First-principles data

LaI2 (space group #139); DFT-PBE; formation energy from the elements -1.43 eV/atom
TlAl2TeBr5 (space group Pm); a learned potential, on a structure that the potential relaxed and DFT didn't; mean atomic volume of the structure optimised with a machine-learned potential and not with DFT 33.86 A^3/atom; ΔE_f with both energy and relaxation from an ML potential instead of DFT -1.095 eV/atom; machine-learned force field energy above the hull of competing phases (MLFF-optimised geometry, not optimised by DFT) 32 meV atom⁻¹
TlCuTiF7 (space group P-1), element: Cu; PBEsol+U+V; mean linear-response U 8.93 eV; average metal–ligand intersite Hubbard V from linear response 1.08 eV; d character of the VBM (PBEsol+U+V) 2 %
Ba2LaTaO6 (space group P21); hybrid DFT (HSE06); calculated smallest direct gap 5.65 eV; density 7.01 g cm⁻³; decomposition energy ΔE_d (compound minus competing phases) 73 meV atom⁻¹
double perovskite BiKCs2F6; DFT (r2SCAN); formation energy from the elements -2.85 eV/atom
SiS2OF6 (space group #1); r²SCAN+D4, averaged at 300 K; direction-averaged hole mass 10.26 m_e
L12 MgAg3 (space group Pm-3m); DFT (r2SCAN); cell volume per atom 17.5 A^3/atom; vs measured: volume = 17.34 Å³/atom (diffraction)
YMn2CP (space group Cmcm); DFT (r2SCAN); magnetic moment 0.00 μB per atom